First-principles data

Crystal; Space group; Functional; Volume [Å³ per atom]; measured
trigonal CsBaAcBr6; P-31c, No. 163; r2SCAN+rVV10; 46.1; -
PdPtGe2; P21/m; r2SCAN; 16.3; -
tetragonal Pd6PtAu; P4/mmm, No. 123; r2SCAN; 15.3; -
CrRuIrGa; F-43m; r2SCAN; 13.5; -
rhombohedral CaLa3Pt3; R-3, No. 148; r2SCAN; 28.6; -
trigonal K3PaU2O9; P-3m1, No. 164; r2SCAN; 16.1; -
orthorhombic MnGaAlO4; Cmcm, No. 63; r2SCAN+U; 11.3; -
tetragonal KUO2S; P4mm, No. 99; r2SCAN; 19.6; -
hexagonal Y3Cu2Ag3; P-62m, No. 189; r2SCAN; 21.1; -
monoclinic RbCu2ICl2; P21/m, No. 11; r2SCAN+rVV10; 25.7; -
tetragonal MgMnPd2; P4/mmm, No. 123; r2SCAN; 15.3; -
monoclinic ScAg8Zn2; C2/m, No. 12; r2SCAN; 16.9; -
CsNa2PuCl6; R3; r2SCAN+rVV10; 29.2; -
triclinic C22H32N2O5; P1, No. 1; r2SCAN+rVV10; 8.6; -
CeNCl; P4/nmm; r2SCAN; 18.2; -
C20H24Cd2Cl4N2O4; P-1; r2SCAN+rVV10; 10.8; -
rhombohedral Sr2Mg17; R-3m, No. 166; r2SCAN; 25.8; Sr2Mg17 (P63/mmc): volume = 26.19 Å³/atom (diffraction)
tetragonal Sc3AgAl2; P4/mmm, No. 123; r2SCAN; 19.6; -
cubic VFeCoSi; F-43m, No. 216; r2SCAN; 11.1; -
orthorhombic K3TaO4; Fmm2, No. 42; r2SCAN; 18.7; -
paraelectric thiourea (CH4N2S); -; r2SCAN+rVV10; 10.4; volume = 11.27 Å³/atom (diffraction)
monoclinic CaAu8Ga2; C2/m, No. 12; r2SCAN; 18.4; -
rhombohedral Hf12TiN7; R-3, No. 148; r2SCAN; 14.8; -
tetragonal Ir5In2Sn5; I4mm, No. 107; r2SCAN; 19.9; -
rhombohedral MoPd2Au; R-3m, No. 166; r2SCAN; 15.7; -
cubic Y3Co8; Im-3m, No. 229; r2SCAN; 15.3; -
PbFeBr5; C2/c; r2SCAN+U+rVV10; 36.9; -
tetragonal SrRh2P4; I4/mmm, No. 139; r2SCAN; 18.4; -
orthorhombic Y6Ni2Te; Immm, No. 71; r2SCAN; 26.2; -
monoclinic Ba3In4Bi2; C2/m, No. 12; r2SCAN+rVV10; 35.0; -
tetragonal Zr4NbTe4; I4/m, No. 87; r2SCAN; 24.9; -
monoclinic FrReBr6; C2/c, No. 15; r2SCAN+rVV10; 31.8; -